| crystal | space group | method | result | measured |
|---|---|---|---|---|
| NbVCSe2 | P3m1 | r2SCAN+rVV10 | mean Bader atomic volume of niobium 11.7 Å3; mean Bader atomic volume of vanadium 8.6 Å3; mean Bader atomic volume of carbon 11.8 Å3; mean Bader atomic volume of selenium 24.3 Å3 | - |
| ZnRuTaO6 | P42nm | r²SCAN | per-atom electron population of the occupied Zn(3d) states 9.9; occupied Zn 3d band center relative to the valence band maximum -4.68 eV; per-atom electron population of the occupied Ru(4d) states 5.5; occupied Ru 4d band center relative to the valence band maximum -4.23 eV; per-atom electron population of the occupied Ta(5d) states 2.3; occupied Ta 5d band center relative to the valence band maximum -4.40 eV | - |
| RaLaBr4 | C2/c | r2SCAN+rVV10 | small-sphere absorption in water over the 400–700 nm range 9.0 μm²/μm³; small-sphere absorption in water over the 700–1350 nm range 5.7 μm²/μm³ | - |
| AgBiP2S6 | P-1 | GW (G0W0 from r2SCAN) | theoretical band gap 2.07 eV | band gap = 1.7 eV (powder, 295 K, diffuse reflectance) |
| In3Ga2F9 | R-3c | r²SCAN | ΔE(VB1–VB2) 0.00 eV | - |
| Ce(IO3)3 | P2_1/c | r²SCAN | spacing between the uppermost valence band and the next one of like spin 0.00 eV | - |
| BaRh2Zn3 | Cmcm | r²SCAN | mean Bader effective charge QB of Ba 1.24 e; mean Bader effective charge QB of Rh -0.77 e; mean Bader effective charge QB of Zn 0.10 e | - |
| NaPu2Br6 | R3 | r2SCAN+rVV10 shifted to the HSE06 gap | long-wavelength refractive index 2.17; electronic contribution to the dielectric constant 4.72; refractive index at 589 nm 1.87; birefringence Δn at long wavelengths 0.688; Δn(589 nm) 0.353; direct-transition absorption onset at α = 1 × 10⁴ cm⁻¹ 0.93 eV | - |
| Y6PdAg5 | Cmmm | r²SCAN | ε″ (interband, 0.5 eV) 55; ε″ (interband, 0.75 eV) 47; ε″ (interband, 1 eV) 22; ε″ (interband, 1.25 eV) 9.3; ε″ (interband, 1.5 eV) 5.4; ε″ (interband, 2 eV) 5.8 | - |
| Y2AuGa3 | Fmmm | r²SCAN | 4d-projected local density of states at the Fermi level per eV per yttrium atom 0.76; 5d-projected local density of states at the Fermi level per eV per gold atom 0.098; 4s-projected local density of states at the Fermi level per eV per gallium atom 0.009; 4p-projected local density of states at the Fermi level per eV per gallium atom 0.28 | - |
| Na2Hf(BO3)2 | R-3 | r2SCAN shifted to the HSE06 gap | RI at 589 nm (polarization ⊥ c) 1.73; n (E ∥ c, λ = 589 nm) 1.67 | - |
| RbKTcF6 | P-31c | r²SCAN | saturation magnetisation μ_0M_s 0.22 T | - |